Simulation summary

Within DFT (PBEsol), Bi2O3 (Fdd2) (+1% biaxial strain in the (010) plane) is found to have a distance from O to its farthest first-shell neighbor of 2.267 angstrom and a strain along the (010) plane normal of -0.774 %.

PbKAs (P4_2/mmc) was studied in r2SCAN meta-GGA, where its average volume per atom equals 35.6 Å3/atom.

AuMn (C2/m) (-1.5% biaxial strain in the (100) plane, other dimensions held) was studied in DFT (PBE), where its total magnetic moment per atom equals 0.00 Bohr magnetons per atom.

Within DFT (PBEsol), HfSSe (P2/m) is found to have a computed band-gap energy of 0.32 eV.

AlInO3 (R-3c) was studied in DFT (PBE), where its electron effective mass m* equals 0.28 m_e.

Within SevenNet-l3i5 (machine-learned potential), Sn2Co3Mn3 (P4mm) (remark: not the ground state) is found to have an E_form of 0.07 eV atom⁻¹.

Within DFT (PBE), rutile ZnF2 (P42/mnm) (+3% uniaxial strain along [001]) is found to have an average volume per atom of 12.2 Å3/atom. Experimentally, unstrained ZnF2 (P42/mnm) has a volume of 11.56 Å³/atom (diffraction).

Mn2OS (R-3m) (spins alternating (10-10) planes) was studied in LDA (VWN), where its DOS near E_F (about ±0.4 eV) equals 0.631 states/eV per atom and its largest on-site spin moment equals 3.757 Bohr magnetons.